{"formula": "AuInO2", "sg": "R-3m", "case": "-2% [11-20] uniaxial strain", "xc": "r2SCAN", "calculated band gap [eV]": 0.18}
{"formula": "YGaAl2O6", "sg": "R32", "case": "R3 order with 25% unlike pairs", "xc": "PBE", "calculated band gap [eV]": 2.71}
{"formula": "Hf2ZrSiO8", "sg": "I-4m2", "xc": "HSEsol", "calculated band gap [eV]": 5.73}
{"formula": "nitratine (sodium nitrate)", "sg": "R-3c", "case": "sheared by +2.25% between the [0001] and [11-20] axes", "xc": "HSE06@PBE", "calculated band gap [eV]": 5.21}
{"formula": "SbNb2VO10", "sg": "Pm", "xc": "r2SCAN", "calculated band gap [eV]": 0.85}
{"formula": "B3 aluminum phosphide", "xc": "GW (G₀W₀@PBEsol)", "calculated band gap [eV]": 2.32, "experiment": "band gap 2.45 eV (zincblende, 298 K, indirect)"}
{"formula": "ordered Ta0.5Nb0.5P", "sg": "Imm2", "case": "biaxially strained by -0.5% in the (010) plane", "xc": "LDA", "calculated band gap [eV]": 0.00}
{"formula": "VTiTe4", "sg": "P2/m", "xc": "vdW-DF-cx", "calculated band gap [eV]": 0.00}
{"formula": "strontium hydride bromide", "sg": "P4/nmm", "case": "in the SrHI lattice", "xc": "GW (G₀W₀@PBE)", "calculated band gap [eV]": 5.75}
{"formula": "ThCu2Sn2", "sg": "P4/nmm", "xc": "PBEsol", "calculated band gap [eV]": 0.00}
{"formula": "lanthanum silver oxysulfide", "sg": "P3m1", "case": "sheared by +2.25% between the [1-100] and [0001] axes", "xc": "PBE+D3(BJ)", "calculated band gap [eV]": 0.19}
{"formula": "In5Sn", "sg": "R32", "xc": "TPSS", "calculated band gap [eV]": 0.00}
{"formula": "Ga2Al2N3As", "sg": "P3m1", "case": "in the Ga2Al2N3P lattice", "xc": "SCAN", "calculated band gap [eV]": 0.00}
{"formula": "berlinite aluminum phosphate", "sg": "P3221", "case": "under 15 GPa", "xc": "HSE06", "calculated band gap [eV]": 8.10, "experiment": "AlPO4 (phase not stated) at ambient pressure: optical gap 8.1 eV"}
{"formula": "cubic cesium cadmium chloride", "sg": "Pm-3m", "case": "biaxially strained by +3% in the (001) plane", "xc": "PBE+D3", "calculated band gap [eV]": 1.60, "experiment": "unstrained CsCdCl3 (P63/mmc): optical gap 4.75 eV (optical absorption)"}
{"formula": "Li3Sb", "sg": "Fm-3m", "xc": "GW (G₀W₀@PBEsol)", "calculated band gap [eV]": 1.31, "experiment": "band gap 1.25 eV (β)"}